DFT results

InGaPAs (#24), -0.5% uniaxial deformation along [010]; HSE06@PBE; theoretical band-gap energy: 1.12 eV
gallium phosphide; DFT-r2SCAN; theoretical band-gap energy: 1.85 eV [measured: band gap = 2.26 eV (approximate)]
InGa3N4 (indium gallium nitride) (#156); DFT-HSE06; theoretical band-gap energy: 1.89 eV [measured: InGa3N4 (alloy, P63mc): band gap = 2.55 eV (film, 105 nm, 295 K, optical transmission)]
Zr3TiO6Se2 (Pm), at 12 GPa; DFT-PBE; theoretical band-gap energy: 0.92 eV